crystal & space group & theory & result & observed \\
\hline
AgHg$_{2}$GaTe$_{4}$ & I-42m, tetragonal & r²SCAN+rVV10, harmonic & lowest zone-center optical phonon frequency from r2SCAN (imaginary modes shown as negative) 19 cm-1; ω$_{max}$(Γ) (r2SCAN, no LO-TO splitting) 198 cm-1; lowest r2SCAN phonon frequency at zone-boundary points q = G/2 (negative if imaginary) 12 cm-1; r2SCAN most negative phonon frequency (0 if no imaginary modes) 0 cm-1; maximum phonon wavenumber at the r2SCAN level 205 cm-1; avg. phonon freq. (DFT, r2SCAN) 100 cm-1 & - \\
MgB & R-3m, rhombohedral & r²SCAN+rVV10, harmonic & lowest zone-center optical phonon frequency from r2SCAN (imaginary modes shown as negative) 204 cm-1; ω$_{max}$(Γ) (r2SCAN, no LO-TO splitting) 636 cm-1; lowest r2SCAN phonon frequency at zone-boundary points q = G/2 (negative if imaginary) 64 cm-1; r2SCAN most negative phonon frequency (0 if no imaginary modes) 0 cm-1; maximum phonon wavenumber at the r2SCAN level 860 cm-1; avg. phonon freq. (DFT, r2SCAN) 422 cm-1 & - \\
ZrCoGa & P-62m, hexagonal & r²SCAN, harmonic & lowest zone-center optical phonon frequency from r2SCAN (imaginary modes shown as negative) 115 cm-1; ω$_{max}$(Γ) (r2SCAN, no LO-TO splitting) 240 cm-1; lowest r2SCAN phonon frequency at zone-boundary points q = G/2 (negative if imaginary) 74 cm-1; r2SCAN most negative phonon frequency (0 if no imaginary modes) 0 cm-1; maximum phonon wavenumber at the r2SCAN level 257 cm-1; avg. phonon freq. (DFT, r2SCAN) 174 cm-1 & - \\
KPt2Se3 & P-3m1 & r²SCAN, harmonic & lowest zone-center optical phonon frequency from r2SCAN (imaginary modes shown as negative) 53 cm-1; ω$_{max}$(Γ) (r2SCAN, no LO-TO splitting) 226 cm-1; lowest r2SCAN phonon frequency at zone-boundary points q = G/2 (negative if imaginary) 16 cm-1; r2SCAN most negative phonon frequency (0 if no imaginary modes) 0 cm-1; maximum phonon wavenumber at the r2SCAN level 230 cm-1; avg. phonon freq. (DFT, r2SCAN) 144 cm-1 & - \\
scheelite ScVO$_{4}$ & - & r²SCAN, harmonic & lowest zone-center optical phonon frequency from r2SCAN (imaginary modes shown as negative) 185 cm-1; ω$_{max}$(Γ) (r2SCAN, no LO-TO splitting) 839 cm-1; lowest r2SCAN phonon frequency at zone-boundary points q = G/2 (negative if imaginary) 89 cm-1; r2SCAN most negative phonon frequency (0 if no imaginary modes) 0 cm-1; maximum phonon wavenumber at the r2SCAN level 916 cm-1; avg. phonon freq. (DFT, r2SCAN) 402 cm-1 & highest zone-centre phonon = 826.1 cm⁻¹ (powder, Raman) \\
Rb$_{3}$AuSn$_{4}$ & Pmmn, orthorhombic & r²SCAN, harmonic & lowest zone-center optical phonon frequency from r2SCAN (imaginary modes shown as negative) 20 cm-1; ω$_{max}$(Γ) (r2SCAN, no LO-TO splitting) 183 cm-1; lowest r2SCAN phonon frequency at zone-boundary points q = G/2 (negative if imaginary) 14 cm-1; r2SCAN most negative phonon frequency (0 if no imaginary modes) 0 cm-1; maximum phonon wavenumber at the r2SCAN level 183 cm-1; avg. phonon freq. (DFT, r2SCAN) 80 cm-1 & - \\
CaB$_{12}$ & Fm-3m, cubic & r²SCAN+rVV10, harmonic & lowest zone-center optical phonon frequency from r2SCAN (imaginary modes shown as negative) -167 cm-1; ω$_{max}$(Γ) (r2SCAN, no LO-TO splitting) 1049 cm-1; lowest r2SCAN phonon frequency at zone-boundary points q = G/2 (negative if imaginary) -137 cm-1; r2SCAN most negative phonon frequency (0 if no imaginary modes) -167 cm-1; maximum phonon wavenumber at the r2SCAN level 1049 cm-1 & - \\
Be$_{7}$PbSn$_{8}$As$_{16}$ & I-4, tetragonal & r²SCAN, harmonic & lowest zone-center optical phonon frequency from r2SCAN (imaginary modes shown as negative) 26 cm-1; ω$_{max}$(Γ) (r2SCAN, no LO-TO splitting) 501 cm-1; lowest r2SCAN phonon frequency at zone-boundary points q = G/2 (negative if imaginary) 16 cm-1; r2SCAN most negative phonon frequency (0 if no imaginary modes) 0 cm-1; maximum phonon wavenumber at the r2SCAN level 501 cm-1; avg. phonon freq. (DFT, r2SCAN) 212 cm-1 & - \\
TiV$_{2}$N & P4/nmm, tetragonal & r²SCAN, harmonic & lowest zone-center optical phonon frequency from r2SCAN (imaginary modes shown as negative) 117 cm-1; ω$_{max}$(Γ) (r2SCAN, no LO-TO splitting) 596 cm-1; lowest r2SCAN phonon frequency at zone-boundary points q = G/2 (negative if imaginary) 46 cm-1; r2SCAN most negative phonon frequency (0 if no imaginary modes) 0 cm-1; maximum phonon wavenumber at the r2SCAN level 608 cm-1; avg. phonon freq. (DFT, r2SCAN) 315 cm-1 & - \\
tetragonal BeHgTe₂ & I-42d, #122 & r²SCAN+rVV10, harmonic & lowest zone-center optical phonon frequency from r2SCAN (imaginary modes shown as negative) 32 cm-1; ω$_{max}$(Γ) (r2SCAN, no LO-TO splitting) 458 cm-1; lowest r2SCAN phonon frequency at zone-boundary points q = G/2 (negative if imaginary) 26 cm-1; r2SCAN most negative phonon frequency (0 if no imaginary modes) 0 cm-1; maximum phonon wavenumber at the r2SCAN level 458 cm-1; avg. phonon freq. (DFT, r2SCAN) 177 cm-1 & - \\
Cs2HfSe3 & Cmcm & r²SCAN+rVV10, harmonic & lowest zone-center optical phonon frequency from r2SCAN (imaginary modes shown as negative) 31 cm-1; ω$_{max}$(Γ) (r2SCAN, no LO-TO splitting) 260 cm-1; lowest r2SCAN phonon frequency at zone-boundary points q = G/2 (negative if imaginary) 14 cm-1; r2SCAN most negative phonon frequency (0 if no imaginary modes) 0 cm-1; maximum phonon wavenumber at the r2SCAN level 270 cm-1; avg. phonon freq. (DFT, r2SCAN) 104 cm-1 & - \\
ZnTi4N3 & P63/mmc & r²SCAN, harmonic & lowest zone-center optical phonon frequency from r2SCAN (imaginary modes shown as negative) 54 cm-1; ω$_{max}$(Γ) (r2SCAN, no LO-TO splitting) 594 cm-1; lowest r2SCAN phonon frequency at zone-boundary points q = G/2 (negative if imaginary) 32 cm-1; r2SCAN most negative phonon frequency (0 if no imaginary modes) 0 cm-1; maximum phonon wavenumber at the r2SCAN level 616 cm-1; avg. phonon freq. (DFT, r2SCAN) 356 cm-1 & - \\
Ba$_{3}$PtZn$_{2}$ & Pnma, orthorhombic & r²SCAN, harmonic & lowest zone-center optical phonon frequency from r2SCAN (imaginary modes shown as negative) 14 cm-1; ω$_{max}$(Γ) (r2SCAN, no LO-TO splitting) 138 cm-1; lowest r2SCAN phonon frequency at zone-boundary points q = G/2 (negative if imaginary) 9 cm-1; r2SCAN most negative phonon frequency (0 if no imaginary modes) 0 cm-1; maximum phonon wavenumber at the r2SCAN level 142 cm-1; avg. phonon freq. (DFT, r2SCAN) 76 cm-1 & - \\
KAu$_{2}$Cd$_{3}$ & P6/mmm, hexagonal & r²SCAN, harmonic & lowest zone-center optical phonon frequency from r2SCAN (imaginary modes shown as negative) 47 cm-1; ω$_{max}$(Γ) (r2SCAN, no LO-TO splitting) 156 cm-1; lowest r2SCAN phonon frequency at zone-boundary points q = G/2 (negative if imaginary) 9 cm-1; r2SCAN most negative phonon frequency (0 if no imaginary modes) 0 cm-1; maximum phonon wavenumber at the r2SCAN level 175 cm-1; avg. phonon freq. (DFT, r2SCAN) 86 cm-1 & - \\
HgCd3S4 & P-43m & r²SCAN+rVV10, harmonic & lowest zone-center optical phonon frequency from r2SCAN (imaginary modes shown as negative) 31 cm-1; ω$_{max}$(Γ) (r2SCAN, no LO-TO splitting) 290 cm-1; lowest r2SCAN phonon frequency at zone-boundary points q = G/2 (negative if imaginary) 25 cm-1; r2SCAN most negative phonon frequency (0 if no imaginary modes) 0 cm-1; maximum phonon wavenumber at the r2SCAN level 301 cm-1; avg. phonon freq. (DFT, r2SCAN) 169 cm-1 & - \\
ScMg$_{2}$Ag & Fm-3m, cubic & r²SCAN, harmonic & lowest zone-center optical phonon frequency from r2SCAN (imaginary modes shown as negative) 109 cm-1; ω$_{max}$(Γ) (r2SCAN, no LO-TO splitting) 283 cm-1; lowest r2SCAN phonon frequency at zone-boundary points q = G/2 (negative if imaginary) -32 cm-1; r2SCAN most negative phonon frequency (0 if no imaginary modes) -32 cm-1; maximum phonon wavenumber at the r2SCAN level 298 cm-1 & - \\
Ca$_{8}$Mn$_{8}$ZrSi$_{7}$O$_{32}$ & Cm, monoclinic & harmonic phonons (r²SCAN, with PBEsol+U's Born charges) & lowest zone-center optical phonon frequency from r2SCAN (imaginary modes shown as negative) 67 cm-1; ω$_{max}$(Γ) (r2SCAN, no LO-TO splitting) 963 cm-1; lowest r2SCAN phonon frequency at zone-boundary points q = G/2 (negative if imaginary) 46 cm-1; r2SCAN most negative phonon frequency (0 if no imaginary modes) 0 cm-1; maximum phonon wavenumber at the r2SCAN level 1003 cm-1; avg. phonon freq. (DFT, r2SCAN) 392 cm-1 & - \\
BaSrBiInO$_{6}$ & F-43m, cubic & r²SCAN, harmonic & lowest zone-center optical phonon frequency from r2SCAN (imaginary modes shown as negative) -168 cm-1; ω$_{max}$(Γ) (r2SCAN, no LO-TO splitting) 730 cm-1; lowest r2SCAN phonon frequency at zone-boundary points q = G/2 (negative if imaginary) -155 cm-1; r2SCAN most negative phonon frequency (0 if no imaginary modes) -168 cm-1; maximum phonon wavenumber at the r2SCAN level 739 cm-1 & - \\
Sc$_{2}$Ni$_{2}$In & P4/mbm, tetragonal & r²SCAN, harmonic & lowest zone-center optical phonon frequency from r2SCAN (imaginary modes shown as negative) 93 cm-1; ω$_{max}$(Γ) (r2SCAN, no LO-TO splitting) 238 cm-1; lowest r2SCAN phonon frequency at zone-boundary points q = G/2 (negative if imaginary) 43 cm-1; r2SCAN most negative phonon frequency (0 if no imaginary modes) 0 cm-1; maximum phonon wavenumber at the r2SCAN level 249 cm-1; avg. phonon freq. (DFT, r2SCAN) 152 cm-1 & - \\
Nb$_{15}$OsB$_{16}$ & Cmm2, orthorhombic & r²SCAN, harmonic & lowest zone-center optical phonon frequency from r2SCAN (imaginary modes shown as negative) 103 cm-1; ω$_{max}$(Γ) (r2SCAN, no LO-TO splitting) 669 cm-1; lowest r2SCAN phonon frequency at zone-boundary points q = G/2 (negative if imaginary) 84 cm-1; r2SCAN most negative phonon frequency (0 if no imaginary modes) 0 cm-1; maximum phonon wavenumber at the r2SCAN level 682 cm-1; avg. phonon freq. (DFT, r2SCAN) 391 cm-1 & - \\
FePd$_{2}$Au & P4/mmm, tetragonal & r²SCAN, harmonic & lowest zone-center optical phonon frequency from r2SCAN (imaginary modes shown as negative) 88 cm-1; ω$_{max}$(Γ) (r2SCAN, no LO-TO splitting) 233 cm-1; lowest r2SCAN phonon frequency at zone-boundary points q = G/2 (negative if imaginary) 51 cm-1; r2SCAN most negative phonon frequency (0 if no imaginary modes) 0 cm-1; maximum phonon wavenumber at the r2SCAN level 256 cm-1; avg. phonon freq. (DFT, r2SCAN) 137 cm-1 & - \\
BaMg$_{5}$Ge$_{2}$ & Immm, orthorhombic & r²SCAN, harmonic & lowest zone-center optical phonon frequency from r2SCAN (imaginary modes shown as negative) 76 cm-1; ω$_{max}$(Γ) (r2SCAN, no LO-TO splitting) 318 cm-1; lowest r2SCAN phonon frequency at zone-boundary points q = G/2 (negative if imaginary) 60 cm-1; r2SCAN most negative phonon frequency (0 if no imaginary modes) 0 cm-1; maximum phonon wavenumber at the r2SCAN level 318 cm-1; avg. phonon freq. (DFT, r2SCAN) 167 cm-1 & - \\
SrNb$_{2}$O$_{6}$ & Pnma, orthorhombic & r²SCAN, harmonic & lowest zone-center optical phonon frequency from r2SCAN (imaginary modes shown as negative) -57 cm-1; ω$_{max}$(Γ) (r2SCAN, no LO-TO splitting) 879 cm-1; lowest r2SCAN phonon frequency at zone-boundary points q = G/2 (negative if imaginary) -54 cm-1; r2SCAN most negative phonon frequency (0 if no imaginary modes) -57 cm-1; maximum phonon wavenumber at the r2SCAN level 879 cm-1 & - \\
Ag$_{2}$ZnSiO$_{4}$ & Pc, monoclinic & r²SCAN, harmonic & lowest zone-center optical phonon frequency from r2SCAN (imaginary modes shown as negative) 40 cm-1; ω$_{max}$(Γ) (r2SCAN, no LO-TO splitting) 930 cm-1; lowest r2SCAN phonon frequency at zone-boundary points q = G/2 (negative if imaginary) 30 cm-1; r2SCAN most negative phonon frequency (0 if no imaginary modes) 0 cm-1; maximum phonon wavenumber at the r2SCAN level 956 cm-1; avg. phonon freq. (DFT, r2SCAN) 345 cm-1 & - \\